MgZnO2 [No. 156] by PBEsol → cell volume per atom 11.9 A^3/atom
Ni2In3 [No. 164], -2% isotropic strain within the (0001) plane by PBE → cell volume per atom 17.8 A^3/atom [expt.: unstrained Ni2In3 (P-3m1): volume = 17.65 Å³/atom (diffraction)]
In4P3As [No. 8] by GFN1-xTB (tight binding) → cell volume per atom 26.9 A^3/atom
TaNb2C3 [No. 65] by PBEsol → cell volume per atom 11.0 A^3/atom